| Crystal | Space group | System | measured | Method | Average volume per atom [Å³ per atom] |
|---|---|---|---|---|---|
| wurtzite AlN | - | biaxially strained by +1% in the (0001) plane | unstrained AlN (P63mc): volume = 10.43 Å³/atom (diffraction) | GGA-PBE | 10.8 |
| tetragonal Y2BiAs | P4/mmm | - | - | GGA-PBE | 28.3 |
| Zr2CN | R-3m | - | - | rev-vdW-DF2 | 12.5 |
| antifluorite Li2Te | - | - | volume = 22.93 Å³/atom (diffraction) | r2SCAN+rVV10 | 22.8 |
| orthorhombic B2NP | Amm2 | uniaxial strain ε = -4.5% along [100] | - | PBE+D3(BJ) | 10.1 |
| AlB2-type VB2 | - | - | volume = 7.82 Å³/atom (diffraction) | r²SCAN | 7.8 |
| AlB2-type NbB2 | - | - | - | LDA | 8.9 |
| antifluorite Rb2S | Fm-3m | biaxially strained by -1.2% in the (110) plane | unstrained Rb2S (Fm-3m): volume = 37.31 Å³/atom (diffraction) | GGA-PBEsol | 37.0 |
| graphite (C) | P6_3/mmc | biaxially strained by -1.2% in the (0001) plane | unstrained C (P63/mmc): volume = 8.82 Å³/atom (diffraction) | GFN1-xTB (tight binding) | 8.4 |
| rock-salt ZrC | Fm-3m | at 8 GPa | ZrC (Fm-3m) at ambient pressure: volume = 12.98 Å³/atom (298 K, diffraction) | SCAN | 12.6 |
| Ti2HfCN2 | P3m1 | - | - | GGA-PBEsol | 10.3 |
| tetragonal Co2ZrSi2 | I4/mmm | at 5 gigapascals | - | PET-OMAD-S (machine-learned potential) | 12.8 |
| CsCl-type ZrRu | - | - | volume = 17.21 Å³/atom (diffraction) | GGA-PBE | 17.5 |
| c-Si | - | at 8 gigapascals | Si (Fd-3m) at ambient pressure: volume = 20.02 Å³/atom (298 K, diffraction) | PET-OMAD-S (machine-learned potential) | 18.6 |
| cubic CsAu | Pm-3m | biaxially strained by +2.4% in the (110) plane | unstrained CsAu (Pm-3m): volume = 38.71 Å³/atom (diffraction) | SevenNet-0+D3(BJ) (machine-learned potential) | 39.7 |
| rhombohedral GaBP2 | R3m | uniaxial strain ε = +3% along [11-20] | - | GGA-PBE | 16.5 |